Computed values

Formula; Symmetry; System; Theory; Result; expt.
ordered Ru3Al2Si0.5Ge0.5; C2/m; +1% strain along [100], no Poisson relaxation; optB88-vdW; density of states within about 0.4 eV of the Fermi energy 0.570 states/eV per atom; -
Hf10Ga6N; P-31m; +0.75% shear strain between [11-20] and [1-100]; PBEsol; "density of states within about 0.4 eV of the Fermi energy 0.677 states/eV per atom; strain-induced change in total energy 0.211 meV per atom; tangential stress 0.534 GPa"; -
Se8 V1 W3; Imm2; -; rev-vdW-DF2; density of states within about 0.4 eV of the Fermi energy 0.344 states/eV per atom; -
C10H6As4O4; Fmmm; biaxial ε∥ = +2.4%, (001) plane; r2SCAN; density of states within about 0.4 eV of the Fermi energy 0.050 states/eV per atom; -
Mo3 Nb1 Se7 Te1; P3m1; -; rev-vdW-DF2; density of states within about 0.4 eV of the Fermi energy 0.294 states/eV per atom; -
Y2Ru2O7; Fd-3m; -1.5% uniaxial strain along [001]; PBEsol; "density of states within about 0.4 eV of the Fermi energy 0.694 states/eV per atom; spin polarisation near the Fermi level -13.55 %; largest local spin magnetic moment μ_spin 0.215 μB"; unstrained Y2Ru2O7 (cubic pyrochlore, Fd-3m): ordered moment = 1.36 μB (for Ru, neutron powder diffraction)
Ge1 Hf1; Pnma; keeping the HfSi lattice; optB88-vdW; density of states within about 0.4 eV of the Fermi energy 0.258 states/eV per atom; -
Pd6AlSb; Amm2; -; LDA; density of states within about 0.4 eV of the Fermi energy 0.462 states/eV per atom; -
In5 Nb4 Pt2; P2/m; -; vdW-DF2; density of states within about 0.4 eV of the Fermi energy 0.576 states/eV per atom; -
cupric oxide; P3221; -; LDA; density of states within about 0.4 eV of the Fermi energy 0.708 states/eV per atom; -
Cr1 Nb1 Pt14; P-1; -; PBEsol; "density of states within about 0.4 eV of the Fermi energy 1.035 states/eV per atom; spin polarisation near the Fermi level 16.28 %; largest local spin magnetic moment μ_spin 2.212 μB"; -
Cr1 In1 Pd6; P4/mmm; +1.5% [100] uniaxial strain; GAM; "density of states within about 0.4 eV of the Fermi energy 0.892 states/eV per atom; largest local spin magnetic moment μ_spin 3.295 μB"; -